1. GeIrS (space group P21/c), (102) surface: r2SCAN+rVV10 specific surface energy 1.58 J m-2
2. thortveitite-type Y₂Si₂O₇, temperature: 300: HSE06 maximum directional lattice thermal conductivity κ_lat at T = 300 K (BTE with HSE06 force constants) 11.45 W/m-K, Tr(κL)/3 of the isotope-pure crystal at 300 K from the phonon Boltzmann equation with HSE06 9.43 W/m-K, HSE06-BTE ratio of four-phonon to total scattering for heat-conducting modes at T = 300 K 12.7 %, cutoff MFP giving half of the total lattice thermal conductivity at 300 K by the BTE with the HSE06 hybrid functional 51.4 nm, lattice thermal conductivity along the a axis at 300 K from the Boltzmann transport equation with HSE06 11.41 W/m-K, phononic thermal conductivity κph parallel to the crystallographic b axis at 300 K from the BTE at the HSE06 level 7.25 W/m-K [expt.: thermal conductivity 5.4 W/(m K) (295 K)]
3. RbFeF₆ (space group R3̄), wavelength: 193: HSE06 with independent particles, at long wavelengths independent-particle refractive index n(λ → ∞) from the HSE06 band structure 1.71, long-wavelength birefringence in the independent-particle approximation with HSE06 bands 0.010
4. KBa4Bi3O (space group I4/mcm): r2SCAN ρ 5.92 g cm⁻³, E_hull (compound itself excluded from the hull) -36 meV/atom, cohesion energy 3.55 eV atom⁻¹